Simulation summary

With r2SCAN meta-GGA, we obtain for Sn3Pb5O8 (space group I4mm) a density of 8.018 g/cm³, a mean distance to the nearest neighbour of 2.234 Å, a lattice constant a of 7.829 Å, a lattice constant c of 10.27 Å and a mean distance from the Sn site to its 4 nearest neighbours of 2.201 Å.

Calculations on U2IrC2 (space group I4/mmm) with DFT (PBEsol) yield a density of 15.82 g/cm³, a mean distance to the nearest neighbour of 2.165 Å, a lattice constant a of 3.439 Å, a lattice constant c of 12.29 Å and a mean distance from the Ir site to its 2 nearest neighbours of 2.100 Å. Measurements on it find a = 3.48, c = 12.482 Å (diffraction).

Calculations on CoLa3O (space group Pm-3m) with r2SCAN meta-GGA yield a density of 6.528 g/cm³, a mean distance to the nearest neighbour of 2.708 Å, a lattice constant a of 5.001 Å and a mean distance from the Co site to its 12 nearest neighbours of 3.536 Å.

Calculations on MnNiS2 (space group R-3m) with DFT (PBEsol) yield a density of 5.123 g/cm³, a mean distance to the nearest neighbour of 2.136 Å, a lattice constant a of 3.091 Å, a lattice constant c of 20.89 Å and a mean distance from the Ni site to its 2 nearest neighbours of 2.095 Å.

Calculations on Ag2MgMoSe4 (space group I-4) with HSE06 hybrid DFT (remark: not the ground state) yield a density of 5.093 g/cm³, a mean distance to the nearest neighbour of 2.508 Å, a lattice constant a of 6.050 Å, a lattice constant c of 11.61 Å and a mean distance from the Mo site to its 4 nearest neighbours of 2.427 Å.

Calculations on MnCoPt6Ni6 (space group Cm) with DFT (PBEsol) yield a density of 15.08 g/cm³, a mean distance to the nearest neighbour of 2.505 Å, a lattice constant a of 29.45 Å, a lattice constant b of 2.667 Å, a lattice constant c of 4.595 Å and a β of the conventional cell of 92.76 °.

With HSE06 hybrid DFT, we obtain for O8P2SrTi (space group P-3m1) a density of 3.425 g/cm³, a mean distance to the nearest neighbour of 1.656 Å, a lattice constant a of 5.113 Å, a lattice constant c of 6.969 Å and a mean distance from the Ti site to its 6 nearest neighbours of 1.920 Å. In experiments on O8P2SrTi (C2/c), the density is 3.492 g/cm³ (single crystal, 298 K, X-ray density, single-crystal X-ray diffraction).

With DFT (PBEsol), we obtain for Co5Ta4V (space group P4/mmm) a density of 13.46 g/cm³, a mean distance to the nearest neighbour of 2.565 Å, a lattice constant a of 2.777 Å, a lattice constant c of 17.11 Å and a mean distance from the Ta site to its 12 nearest neighbours of 2.701 Å.